Computed values

Calculations on CuAl [Cmcm] with DFT-LDA yield a near-Fermi-level density of states (DOS, window half-width ≈ 0.2 eV) of 0.253 states/eV per atom and a ⟨v_F⟩ of 10.66 10⁵ m/s.

Calculations on W2MnRu3 [P4/mmm] with WC (remark: not the ground state) yield an E_form of 0.08 eV/atom.

Calculations on Ru2Al3Ga [C2] with vdW-DF3-opt1 yield a V/N of 13.9 Å³/atom.

Calculations on TaNb3S8 [Imm2] (3 GPa) with SCAN+rVV10 yield a near-Fermi-level density of states (DOS, window half-width ≈ 0.4 eV) of 0.645 states/eV per atom.

Calculations on Mg8SeTe7 [Pmm2] with r²SCAN0 yield a calculated energy band gap of 4.03 eV.

With PET-MAD-S 1.6 (machine-learned potential), we obtain for Zr [Fm-3m] an isotropic shear modulus μ (Hill approximation) of 16.62 GPa, an E_VRH of 46.33 GPa, a Hill-averaged Poisson ratio of 0.394, an isotropic aggregate V_P of 3.848 km s⁻¹, a polycrystalline transverse sound velocity of 1.609 km s⁻¹ and a θ_D^el of 188.9 K. Experimentally, Zr (P63/mmc) has a Young's modulus of 95 GPa (298 K, commercial purity, typical value), a Poisson's ratio of 0.331 (sound velocities), a longitudinal speed of sound of 4700 m/s and a transverse speed of sound of 2.36 km/s. Experimentally, Zr (hcp, P63/mmc) has a shear modulus of 36.2 GPa (commercially pure (unalloyed reactor grade and grade 702)). Experimentally, Zr (phase not stated) has a Debye temperature of 291 K (mostly from low-temperature calorimetry).

With evGW0@r²SCAN, we obtain for Cd3HgTe4 [Fmm2] (+1.5% axial strain along [110] at fixed cross-section) a calculated smallest direct gap of 1.017 eV. In experiments on Cd0.75Hg0.25Te (alloy, F-43m), the optical gap is 1.15 eV (film, electrodeposited as x = 0.72, annealed at 300 C with Hg loss, optical absorption).

Calculations on PtNi3Si2 [P-6m2] (4.5 GPa) with r2SCAN meta-GGA yield a near-Fermi-level density of states (DOS, window half-width ≈ 0.2 eV) of 0.522 states/eV per atom.